DFT results

Q: What does SOGGA11 give for PdAuMg in I4mm, no. 107?
A: The ΔHf is -0.51 eV/atom.

Task: estimate the DFT-LDA result for Hf₂PtSe₆ in R-3, no. 148.
Answer: ΔHf -0.95 eV/atom

Task: estimate the hybrid DFT (HSE06) result for Al3B2As4Sb in R3m (remark: doubtful: it includes the strain energy of another functional's geometry).
Answer: ΔHf -0.06 eV/atom

Task: estimate the DFT-LDA result for ScPdPtZn in F-43m.
Answer: ΔHf -0.89 eV/atom

Q: What does DFT (r2SCAN) give for Ti₂TaGe₆ in C222, no. 21?
A: The ΔHf is -0.34 eV/atom.

Q: What does DFT-LDA give for MgCdHg₂Se₄ in I-42m, no. 121?
A: The ΔHf is -0.51 eV/atom.

Q: What does SevenNet-0 (machine-learned potential) give for KNaHfF₆ in P312, no. 149?
A: The ΔHf is -3.42 eV/atom.

Task: estimate the WC result for In6BiSbTe4 in C2/m (remark: doubtful: it includes the strain energy of another functional's geometry).
Answer: ΔHf -0.21 eV/atom

Task: estimate the DFT (r2SCAN) result for Ca₂ThTe₃S in Amm2, no. 38.
Answer: ΔHf -1.85 eV/atom

Task: estimate the DFT (PBEsol) result for Ni₅CuAl₄ in P4/mmm, no. 123.
Answer: ΔHf -0.55 eV/atom

Q: What does r2SCAN+rVV10 give for Ge2IBr3 in P-3m1?
A: The ΔHf is -0.71 eV/atom.

Task: estimate the SCAN result for PdLiIn₂ in Fm-3m, no. 225.
Answer: ΔHf -0.56 eV/atom

Task: estimate the SCAN result for SrBe2P2 in I4/mmm.
Answer: ΔHf -0.84 eV/atom

Q: What does hybrid DFT (HSE06) give for SrLiSF in P4/nmm, no. 129?
A: The ΔHf is -2.65 eV/atom.

Q: What does PET-OMAD-S (machine-learned potential) give for CaAl₂Bi₂ in R-3m, no. 166?
A: The ΔHf is -0.23 eV/atom.

Task: estimate the RPA@r2SCAN result for HfNbF6 in Fm-3m (remark: doubtful: a missing or small moment may come from starting with too little spin, or none).
Answer: ΔHf -3.05 eV/atom

Q: What does DFT (r2SCAN) give for BaLa₂Ag in P4mm, no. 99?
A: The ΔHf is -0.08 eV/atom.

Q: What does DFT-LDA give for K₂Al₂Po₃Te in Fmm2, no. 42?
A: The ΔHf is -0.67 eV/atom.

Task: estimate the hybrid DFT (HSE06) result for ScInO₃ in Pna2₁, no. 33 (remark: doubtful: it includes the strain energy of another functional's geometry).
Answer: ΔHf -2.62 eV/atom

Q: What does hybrid DFT (HSE06) give for Y₃Zr₃Sb₂As₄ in P-1, no. 2?
A: The ΔHf is -1.36 eV/atom.

Q: What does DFT-LDA give for Ru4Cu3NiP4 in P-43m (remark: doubtful: it includes the strain energy of another functional's geometry)?
A: The ΔHf is -0.36 eV/atom.

Task: estimate the DFT (PBEsol) result for ZnGa₆SiN₈ in P-42m, no. 111.
Answer: ΔHf -0.61 eV/atom

Q: What does PET-MAD-S 1.6 (machine-learned potential) give for Cs₂KIn₂I₅ in C2/m, no. 12?
A: The ΔHf is -1.36 eV/atom.

Q: What does mBEEF give for WV₂SiC₄ in P3m1, no. 156?
A: The ΔHf is 0.18 eV/atom.

Task: estimate the AM05 result for tetragonal KNbO₃.
Answer: ΔHf -2.49 eV/atom
In the lab, KNbO3 (orthorhombic perovskite, Amm2) shows a formation enthalpy of -1336 kJ/mol, or -2.769 eV/atom (powder, 298 K, oxide melt solution calorimetry with thermochemical cycle).

Task: estimate the rMS-RPBEl result for NbSnPt₂Se₈ in P2/m, no. 10 (remark: doubtful: it includes the strain energy of another functional's geometry).
Answer: ΔHf -0.34 eV/atom

Q: What does hybrid DFT (HSE06) give for NaCu₂PSe₄ in I-42m, no. 121?
A: The ΔHf is -0.47 eV/atom.

Q: What does DFT (PBEsol) give for Mo2SiGe in Amm2?
A: The ΔHf is -0.20 eV/atom.

Q: What does hybrid DFT (HSE06) give for NbRu₅Si₄ in P4/mmm, no. 123?
A: The ΔHf is -0.77 eV/atom.

Q: What does AM05 give for SrCa4CdS6 in C2/m (remark: doubtful: it includes the strain energy of another functional's geometry)?
A: The ΔHf is -1.80 eV/atom.

Task: estimate the DFT (r2SCAN) result for YRhAu₂ in I4/mmm, no. 139.
Answer: ΔHf -0.70 eV/atom

Task: estimate the PET-OMat-S (machine-learned potential) result for Ca₂CdBi₂ in Cmc2₁, no. 36.
Answer: ΔHf -0.63 eV/atom